Computed values

At the DFT-PBEsol level, Lu3As2S (No. 164) shows a lowest zone-centre optic mode frequency (negative when imaginary) of 78.99 1/cm, a phonon resistivity ρph perpendicular to c at T = 300 K of 17.62 uOhm cm, an e-ph resistivity at 300 K (I ∥ c) of 20.79 uOhm cm, an electron-phonon coupling constant λ of 0.268 and an electron mean free path at 300 K of 11.34 nm.

At the DFT (LDA) level, Sn2STeSe2 (No. 8) (remark: without LO-TO splitting) shows a highest optical phonon frequency at Γ of 337 1/cm.

Measurements on unstrained ZnSnF6 (R-3) find a volume of 13.55 Å³/atom (diffraction). At the PET-OMat-S (machine-learned potential) level, ZnSnF6 (No. 148) (+1.5% biaxial strain parallel to (0001)) shows an average volume per atom of 14.9 Å^3/atom.

According to DFT-PBEsol, InGa5P6 (P3m1) (remark: doubtful) has an ε∞ (isotropic average) of 10.54 and a long-wavelength index of refraction (isotropic average) of 3.246.

According to HISS, Au2Pt (No. 71) (using the Rh2Pt cell parameters) has a calculated band gap of 0.00 eV.

At the DFT-r2SCAN level, TaRhNi (No. 194) shows a lowest zone-centre optic mode frequency (negative when imaginary) of 96.00 1/cm.

According to AM05, HfV2N (No. 129) (using the HfTa2N cell parameters) has a N(E) within ~0.2 eV of EF of 1.005 states/eV per atom, a degree of spin polarisation around EF of 14.98 % and a maximum local spin moment of 0.803 Bohr magnetons.

At the DFT-HSE06 level, BaP2B2O7 (No. 166) shows a calculated band gap of 5.43 eV.

According to PET-OMAD-S (machine-learned potential), W4NbC5 (Amm2) has an E_f of -0.26 eV/atom.

According to DFT-r2SCAN, Ga4Al2BAs7 (No. 160) (using the Ga4Al2BP7 cell parameters) has a calculated smallest valence-to-conduction band gap at the same k-point of 0.497 eV.

At the DFT-r2SCAN level, ZnHgGe2O6 (R3) shows an average volume per atom of 10.1 Å^3/atom.

At the r2SCAN+D3(BJ) level, CaC2N2Se2 (C2/c) (+2.4% uniaxial strain along [010]) shows an average volume per atom of 18.5 Å^3/atom.

At the DFT-r2SCAN level, Mg3CdSSeTe2 (Cm) (at 2 GPa) (remark: without LO-TO splitting) shows a highest optical phonon frequency at Γ of 332 1/cm.

At the DFT-PBEsol level, TaNiGe (P63mc) shows a lowest zone-centre optic mode frequency (negative when imaginary) of 121.9 1/cm, a phonon resistivity ρph perpendicular to c at T = 300 K of 148.2 uOhm cm, an e-ph resistivity at 300 K (I ∥ c) of 18.20 uOhm cm, an electron-phonon coupling constant λ of 0.295 and an electron mean free path at 300 K of 5.329 nm.

At the DFT-PBEsol level, Mg3HgZn2S2Se4 (No. 1) shows a CBM effective mass of 0.14 mₑ.

At the DFT-r2SCAN level, LaRuGa5 (No. 123) shows an E_f of -0.48 eV/atom.

At the DFT-r2SCAN level, CaSnS2 (P4/mmm) shows an average volume per atom of 23.9 Å^3/atom.

At the PBEsol+D3(BJ) level, MgPbZnSe3 (P3m1) shows an E_f of -0.60 eV/atom.

According to SCAN, Y2Cu2GeSn (P3m1) has a N(E) within ~0.2 eV of EF of 0.155 states/eV per atom.

At the DFT-PBEsol level, Sr2Ir3Ag (No. 166) (remark: without LO-TO splitting) shows a highest optical phonon frequency at Γ of 208 1/cm.

According to DFT-PBEsol, Ga3AlN3P (P3m1) has an elastic stiffness c33 of 302.4 GPa, an elastic stiffness c44 of 61.02 GPa, a ν (Hill average) of 0.290, a hardness (Vickers, empirical estimate) of 10.51 GPa, a speed of sound (longitudinal, polycrystalline) of 6.960 km/s and a polycrystalline transverse sound velocity of 3.785 km/s.

According to rigid-ion Morse (force field), Zn6TiO8 (No. 225) has a bulk modulus B of 154 GPa.

At the DFT-PBEsol level, CdHg2ZnTe4 (No. 25) shows an E_f of -0.26 eV/atom.

At the DFT-HSE06 level, ScSbNi2O6 (R3) (-1.5% biaxial strain in the (11-20) plane, other dimensions held) (remark: not the ground state) shows a mean nearest-neighbour (NN) spacing of 1.985 Å, a minimum first-shell distance around Ni of 2.009 Å and a maximum first-shell Ni–neighbour separation r_max of 2.132 Å.